Calculated properties

At the DFT-LDA level, a sheet of Sb2Te3 shows a calculated band-gap energy of 0.75 eV. At the GGA-PBE level, AgTe (Pnma) shows a volume of 27.3 Å³/atom. Experimentally, it has a volume of 25.74 Å³/atom (diffraction). According to GGA-PBE, Hf1 Li8 O6 (#148) (+3% [0001] uniaxial strain, lateral dimensions fixed) has a mean nearest-neighbour distance of 1.956 Å, a minimum first-shell distance around Li of 1.910 Å and a longest Li–neighbour distance in the first coordination sphere of 2.148 Å. At the GGA-PBEsol level, Pd5Al3 (Pbam) shows a calculated band-gap energy of 0.00 eV. At the GGA-PBE level, CoAuPb4 (I422) shows a magnetic moment per atom of 0.23 μB/atom. At the GGA-PBEsol level, KTiPBr2 (P-6m2) (on the lattice of KHfPBr2) shows a K0 of 26 GPa. At the PBE+U level, Ag3 Fe2 Na11 O9 (#143) shows a lattice parameter along the a axis of 6.633 Å and a c of 11.44 Å. At the GGA-PBEsol level, Al1 In1 N3 Sc1 (#156) shows a CBM effective mass of 0.52 m_e. At the GGA-PBEsol level, Al1 Cu1 Ru2 (#31) shows a volume of 13.0 Å³/atom. At the r²SCAN level, Fe1 Li1 O2 Rb1 (#12) shows a maximum site-projected spin moment of 3.520 μB. According to r²SCAN, Mo1 O10 V2 W1 (#81) has an E_form of -2.38 eV per atom. According to DFT-LDA, O8 Si3 Sn1 (#156) has a hole conductivity effective mass (directional harmonic mean) of 2.131 m_e. At the WC level, rock-salt LaS shows a density of states within about 0.2 eV of the Fermi energy of 0.554 states/eV per atom, a Fermi velocity averaged over the Fermi surface of 7.204 10⁵ m/s, a G_Hill of 44.53 GPa, a polycrystalline Young's modulus (Hill) of 114.9 GPa, a single-crystal elastic constant C11 of 223.5 GPa and a single-crystal elastic constant C12 of 25.14 GPa. According to GGA-PBEsol, Ca2Mg4SbBi3 (P3m1) has a CBM effective mass of 0.29 m_e. According to SevenNet-0 (machine-learned potential), HfZr2NbO8 (C222) (remark: without LO-TO splitting) has a maximum zone-center phonon frequency (no LO-TO splitting) of 643 1/cm. At the PET-OMat-S (machine-learned potential) level, Fe1 Ni5 (#164) (+1.2% uniaxial deformation along [0001]) shows an elastic strain energy of 1.542 meV per atom and a uniaxial normal stress (compression negative) of 3.733 GPa.